orthorhombic Cd3Cl16HgLi8 (space group Pmmm, #47) / r2SCAN+rVV10 / cell volume per atom 20.3 A^3/atom
triclinic Cs3GdO3 (space group P-1, #2) / DFT-r2SCAN / cell volume per atom 27.4 A^3/atom
CaAgP3O9 (space group P-1) / DFT-r2SCAN / cell volume per atom 12.7 A^3/atom
Na2PtGa (space group F-43m) / r2SCAN+rVV10 / net magnetic moment μ 0.00 μB/atom
Fe in Al at 550 °C / our DFT code (LDA) / exchange barrier 1.67 eV / attempt frequency 3.19 THz / solute diffusion activation energy 2.45 eV / log10 of the solute diffusion coefficient in cm²/s -16.83
trigonal As2Cu3Y (space group P-3m1, #164) / DFT-r2SCAN / ΔHf -0.56 eV per atom
CsNi2S2 (space group I4/mmm), (112) surface / DFT-PBE / surface energy per unit area 0.20 J m⁻²
tetragonal Cu2PbS4Si (space group I-42m, #121) / DFT-r2SCAN / cell volume per atom 20.1 A^3/atom
orthorhombic HfLa2Se5 (space group Pbam, #55) / DFT-HSE06 / theoretical minimum direct energy gap 0.53 eV
pyrite-type PtBi2 (space group Pa-3) / r2SCAN+rVV10 / cell volume per atom 25.4 A^3/atom; vs expt.: volume = 25.09 Å³/atom (diffraction)
cubic AlCoFeSi(110) surface (space group F-43m, #216) / RPBE / E_ads(H) from RPBE -0.45 eV / ΔE_ads(CH3) at the RPBE level 0.82 eV / E_ads(H) − E_ads(CH3) (RPBE) -1.27 eV
ZrTeS (space group P213) / r2SCAN+rVV10 / net magnetic moment μ 0.00 μB/atom
orthorhombic H2LiO4V (space group Fdd2, #43), no spin / DFT-r2SCAN / mass density 2.76 g cm⁻³ / atomization energy per atom 4.69 eV per atom
monoclinic Ba2CuN2Ni (space group P2_1/c, #14) / DFT-r2SCAN / maximum local magnetic moment 0.68 Bohr magnetons / spontaneous magnetization 0.09 T / abs((N_↑ − N_↓)/(N_↑ + N_↓)) at EF 97 % / min(E_non-FM) − EFM 6 meV per magnetic atom
cubic BKMgO3 (space group P2_13, #198) / DFT-r2SCAN / mass density 2.57 g cm⁻³ / E_hull (compound itself excluded from the hull) 1 meV per atom / atomization energy per atom 5.51 eV per atom; vs expt.: density = 2.543 g/cm³ (powder, X-ray density, X-ray diffraction)
Ga4AsSb3 at +0.3% strain / VASP (HSE06, coarse mesh) / second-order radiative rate coefficient B 0.793 10⁻¹⁰ cm³/s / log₁₀ C_eeh (direct) -29.89 cm⁶/s / direct hole Auger coefficient Cp (log10) -28.89 cm⁶/s / min(EX, EL) − EΓ -0.206 eV
YHgP3O9 (space group P-6c2) / DFT-r2SCAN / cell volume per atom 17.0 A^3/atom
BN: monolayer hexagonal BN with 1 Al and 4 C added, and 1 B removed, structure c3703b / our DFT code (PBEsol) / total energy change from the initial state -0.80 eV
rhombohedral CsLaTe2 (space group R-3m, #166) / the study of doping limits (r2SCAN+rVV10, against HSE06's band edges) / depth of the n-type pinning level below the bottom of the conduction band -0.97 eV
tetragonal Al5Mn3 (space group I4/mmm, #139) / DFT-r2SCAN / ΔHf -0.28 eV per atom
AlP with 10% InP, doped with 10^19.34 cm⁻³ Be, grown at 1000 °C with anion share 0.7 / our DFT code (r2SCAN) (remark: in holes, at the solubility limit) / log₁₀(doping limit/cm⁻³) 19.18
tetragonal GeO4Zr (space group I4_1/a, #88) / r2SCAN+rVV10 / rigidity modulus 100 GPa / Young's modulus 262 GPa
Tl2Cu2SiO4 (space group C2/c) / DFT-HSE06 / theoretical bandgap 2.76 eV
AlOF (space group Fddd) / DFT-r2SCAN / theoretical bandgap 6.29 eV
CoPt4CuAl2 (space group Amm2), species: O2 / DFT-r2SCAN / exothermicity of the O2 uptake reaction 8.42 eV per molecule / O2 uptake by weight in the first reaction step 0.7 %
Si: the Si(001) surface with 1 B, 2 Cl and 3 Si added, structure 1f3cd5 / our DFT code (PBEsol) / total energy change from the initial state -2.24 eV
monoclinic K2MoO4 (space group C2/m, #12) / DFT-r2SCAN / cell volume per atom 18.1 A^3/atom; vs expt.: volume = 18.21 Å³/atom (diffraction)
hexagonal Al6TbTh2 (space group P6/mmm, #191) / DFT-r2SCAN / mass density 6.45 g cm⁻³ / E_hull (compound itself excluded from the hull) 21 meV per atom / DOS(EF) 0.19 per eV per atom
cubic BrCa2Sb (space group Fm-3m, #225) / DFT-r2SCAN / ΔHf -1.46 eV per atom
rhombohedral O6Pb3Ti(10-14) surface (space group R3, #146) / r2SCAN+rVV10 / ionization energy (IE) calculated with a semilocal XC functional 6.24 eV / electron affinity (semilocal DFT) 4.54 eV
tetragonal CaGeRh(001) surface (space group P4/nmm, #129) / DFT-r2SCAN / WF 2.31 eV
chalcopyrite AlCuS2(101) surface, against: water / r2SCAN+rVV10 / ionization energy (IE) calculated with a semilocal XC functional 5.61 eV / electron affinity (semilocal DFT) 3.38 eV